Computed values

formula  space group  case  functional  result  observed
orthorhombic PtRh2Zn  Cmmm, no. 65  -  r²SCAN+SOC  DOS near E_F (about ±0.2 eV) 0.850 states/eV per atom; ⟨v_F⟩ 4.379 10⁵ m/s  -
rhombohedral Zr3Nb3N4  R32, no. 155  -  WC  DOS near E_F (about ±0.2 eV) 0.524 states/eV per atom  -
Nb2In  I4/mmm  -  DFT (r2SCAN)  DOS near E_F (about ±0.2 eV) 0.730 states/eV per atom; ⟨v_F⟩ 3.765 10⁵ m/s; intraband plasma frequency ω_p (isotropic average) 4.078 eV; in-plane Drude plasma frequency 4.741 eV; direction-averaged ρλ 13.04 10⁻¹⁶ Ω m²; product of resistivity and electron mean free path in the ab plane 9.608 10⁻¹⁶ Ω m²  -
tetragonal LaCuAl6  P4/mmm, no. 123  -  DFT (PBEsol)  DOS near E_F (about ±0.2 eV) 0.302 states/eV per atom  -
GaAl2N2As  I-4m2  -  revTPSS  DOS near E_F (about ±0.2 eV) 0.122 states/eV per atom  -
orthorhombic WCo  Pmma, no. 51  -  HSEsol+SOC  DOS near E_F (about ±0.2 eV) 0.614 states/eV per atom; ⟨v_F⟩ 4.944 10⁵ m/s  -
tetragonal Mg4IrCu  I422, no. 97  -  HSE12s  DOS near E_F (about ±0.2 eV) 0.150 states/eV per atom  -
tetragonal TiPt6Pd  P4/mmm, no. 123  +1% isotropic strain within the (001) plane  hybrid DFT (HSE06)  DOS near E_F (about ±0.2 eV) 0.685 states/eV per atom; strain energy 2.488 meV atom⁻¹; half-trace of the in-plane stress tensor (compression negative) 2.389 GPa  -
W2IrPt  Pmmm  -  WC  DOS near E_F (about ±0.2 eV) 0.569 states/eV per atom; ⟨v_F⟩ 4.796 10⁵ m/s  -
hexagonal ZrAuGa  P6_3/mmc, no. 194  -  sX-LDA  DOS near E_F (about ±0.2 eV) 0.624 states/eV per atom  -
tetragonal Ir5Co3  P4/mmm, no. 123  -  BEEF-vdW  DOS near E_F (about ±0.2 eV) 1.295 states/eV per atom; spin polarization near E_F -7.74 %; maximum atom-resolved spin moment 1.376 μB  -
BaNiRhGe2  I-4m2  -  DFT (PBEsol)  DOS near E_F (about ±0.2 eV) 0.639 states/eV per atom; G_VRH 28.90 GPa; E_VRH 76.01 GPa; elastic stiffness coefficient c11 110.8 GPa; elastic stiffness coefficient c12 46.52 GPa; elastic stiffness coefficient c13 60.67 GPa  -
TaNb2Cr2Mo  Cmmm  +2.4% biaxial strain in the (010) plane  DFT (r2SCAN)  DOS near E_F (about ±0.2 eV) 0.798 states/eV per atom; strain energy 16.72 meV atom⁻¹; half-trace of the in-plane stress tensor (compression negative) 6.845 GPa  -
monoclinic ZrSn2Te6  C2/m, no. 12  -  HSE06+D3(BJ)  DOS near E_F (about ±0.2 eV) 0.388 states/eV per atom  -
tetragonal MgTaNi2  P4/mmm, no. 123  -  DFT (PBEsol)  DOS near E_F (about ±0.2 eV) 0.569 states/eV per atom; ⟨v_F⟩ 3.894 10⁵ m/s; G_VRH 53.74 GPa; E_VRH 139.6 GPa; elastic stiffness coefficient c11 181.6 GPa; elastic stiffness coefficient c12 112.3 GPa  -
Y4SnN2S  P-6m2  -  DFT (r2SCAN)  DOS near E_F (about ±0.2 eV) 0.302 states/eV per atom  -
CuAu-type NbIr  -  +0.8% isotropic strain within the (110) plane  DFT (r2SCAN)  DOS near E_F (about ±0.2 eV) 0.784 states/eV per atom; ⟨v_F⟩ 6.393 10⁵ m/s; strain energy 1.938 meV atom⁻¹; half-trace of the in-plane stress tensor (compression negative) 2.356 GPa  -
trigonal In2Ga2Sb3As  P3m1, no. 156  +3% isotropic strain within the (0001) plane  DFT (PBEsol)  DOS near E_F (about ±0.2 eV) 0.090 states/eV per atom; strain energy 15.79 meV atom⁻¹; half-trace of the in-plane stress tensor (compression negative) 2.667 GPa  -
trigonal B3N2As  P3m1, no. 156  external pressure of 8 GPa  rev-vdW-DF2  DOS near E_F (about ±0.2 eV) 0.084 states/eV per atom  -
trigonal InGa3PSb3  P3m1, no. 156  -  DFT (PBEsol)  DOS near E_F (about ±0.2 eV) 0.083 states/eV per atom; G_VRH 27.54 GPa; E_VRH 70.33 GPa; elastic stiffness coefficient c11 89.07 GPa; elastic stiffness coefficient c12 37.02 GPa; elastic stiffness coefficient c13 26.61 GPa  -
Hf3TiN4  P4/mmm  -  SCAN  DOS near E_F (about ±0.2 eV) 0.343 states/eV per atom  -
cubic AlPd3  Pm-3m, no. 221  -  GW (G0W0@PBEsol)  DOS near E_F (about ±0.2 eV) 0.827 states/eV per atom; ⟨v_F⟩ 3.595 10⁵ m/s  -
hexagonal TaCu  P-6m2, no. 187  -  hybrid DFT (HSE06)  DOS near E_F (about ±0.2 eV) 0.489 states/eV per atom; ⟨v_F⟩ 6.143 10⁵ m/s; G_VRH 57.45 GPa; E_VRH 153.8 GPa; elastic stiffness coefficient c11 262.7 GPa; elastic stiffness coefficient c12 166.4 GPa  -
orthorhombic CaAg2  Imma, no. 74  (010) biaxial strain, ε_∥ = +3%, ε_⊥ = 0  DFT (r2SCAN)  DOS near E_F (about ±0.2 eV) 0.363 states/eV per atom; strain energy 18.10 meV atom⁻¹; half-trace of the in-plane stress tensor (compression negative) 3.844 GPa  -
orthorhombic V2CuGa  Pmmm, no. 47  -  hybrid DFT (HSE06)  DOS near E_F (about ±0.2 eV) 0.561 states/eV per atom; ⟨v_F⟩ 3.789 10⁵ m/s  -
anti-CdI2-type Ti2O  P-3m1  +2% uniaxial strain along [1-100]  PBEsol+U  DOS near E_F (about ±0.2 eV) 0.369 states/eV per atom; ⟨v_F⟩ 3.821 10⁵ m/s; strain energy 4.018 meV atom⁻¹; uniaxial stress (tension positive) 5.347 GPa  -
orthorhombic La2NiZn  Amm2, no. 38  +1.5% isotropic strain within the (001) plane  AM05  DOS near E_F (about ±0.2 eV) 1.064 states/eV per atom; ⟨v_F⟩ 2.395 10⁵ m/s; strain energy 1.637 meV atom⁻¹; half-trace of the in-plane stress tensor (compression negative) 0.855 GPa  -
rhombohedral Pd3In2S2  R-3m, no. 166  -  DFT (LDA)  DOS near E_F (about ±0.2 eV) 0.431 states/eV per atom  -
tetragonal In  I4/mmm, no. 139  under uniaxial strain of +1% in the [001] direction  DFT (LDA)  DOS near E_F (about ±0.2 eV) 0.435 states/eV per atom; ⟨v_F⟩ 14.99 10⁵ m/s; intraband plasma frequency ω_p (isotropic average) 10.19 eV; in-plane Drude plasma frequency 10.13 eV; c-axis Drude plasma frequency 10.30 eV; direction-averaged ρλ 7.588 10⁻¹⁶ Ω m²  unstrained In (I4/mmm): plasma energy 10.9 eV (unrestricted Drude plus two-Lorentz fit)
hexagonal Be  P6_3/mmc, no. 194  +3.6% [0001]/[11-20] shear strain  revTPSS  DOS near E_F (about ±0.2 eV) 0.069 states/eV per atom; intraband plasma frequency ω_p (isotropic average) 5.817 eV; direction-averaged ρλ 18.62 10⁻¹⁶ Ω m²; strain energy 5.561 meV atom⁻¹; shear stress component 6.263 GPa  -
B27 TiSi  -  -  hybrid DFT (HSE06)  DOS near E_F (about ±0.2 eV) 0.198 states/eV per atom  -
tetragonal VPt  P4/mmm, no. 123  -2% isotropic strain within the (001) plane  DFT (r2SCAN)  DOS near E_F (about ±0.2 eV) 0.608 states/eV per atom; ⟨v_F⟩ 5.167 10⁵ m/s; strain energy 20.08 meV atom⁻¹; half-trace of the in-plane stress tensor (compression negative) -11.88 GPa  -